Q: What does PBE+D3 give for Ba1 I4 O12 Pd1 [P1]?
A: The enthalpy of formation is -0.72 eV atom⁻¹.

Task: estimate the optB88-vdW result for Ag2 Sc1 [I4/mmm].
Answer: enthalpy of formation -0.35 eV atom⁻¹

Q: What does revTPSS give for θ-Fe4Al13 [C2/m]?
A: The enthalpy of formation is -0.29 eV atom⁻¹.

Task: estimate the PET-OMat (a learned potential that was trained on PBE), at its own relaxed structure and not DFT's result for Ni1 Sc1 [Pm-3m].
Answer: enthalpy of formation -0.50 eV atom⁻¹
In experiments on Ni1 Sc1 (Pm-3m), the formation enthalpy is -89.3 kJ/mol (give or take 0.024, by direct synthesis calorimetry).